First-principles data

- sphalerite ZnTe: DFT (PBE) electronic permittivity 9.06; vs measured: electronic permittivity 7.28 (300 K)
- Ba3MgSb2O9 [P63/mmc]: r2SCAN0 electronic permittivity 3.41
- cubic double perovskite Sr2AlNbO6: revPBE electronic permittivity 4.57
- Ba2ZnWO6 [Fm-3m]: PBE+D3 electronic permittivity 4.92
- MnWO4 [No. 13]: B3LYP electronic permittivity 4.71; vs measured: electronic permittivity 5.48 (monoclinic wolframite-type, single crystal, along b, 10 K, polarized infrared reflectivity)
- fluorite CdF2 [Fm-3m]: r2SCANh electronic permittivity 2.54; vs measured: electronic permittivity 2.4 (fluorite)
- NaBa4Sb3O12 [No. 229]: r2SCANh electronic permittivity 3.81
- delafossite CuAlO2 [No. 166]: HSE06 hybrid DFT electronic permittivity 4.56; vs measured: electronic permittivity 3.6 (single crystal, along c, refractive index from interference fringes)
- NdScO3 [No. 62]: r2SCAN0 electronic permittivity 4.05
- C-type Sc2O3: BLYP electronic permittivity 4.55; vs measured: electronic permittivity 3.96 (square of refractive index)
- fluorite-type SrCl2 [Fm-3m]: r2SCANh electronic permittivity 2.70; vs measured: electronic permittivity 2.7 (fluorite, 80 K)
- KF [Fm-3m]: B3LYP electronic permittivity 1.87; vs measured: electronic permittivity 1.85 (square of refractive index)
- PbO [No. 129]: RPBE (remark: it relaxed far from the starting structure) electronic permittivity 3.63
- GdFeO3 perovskite: DFT (PBEsol) electronic permittivity 14.4
- rock-salt CaS [No. 225]: PBE+D3 electronic permittivity 5.08
- CdIn2S4 [No. 227]: PBE+D3 electronic permittivity 7.15; vs measured: electronic permittivity 6.5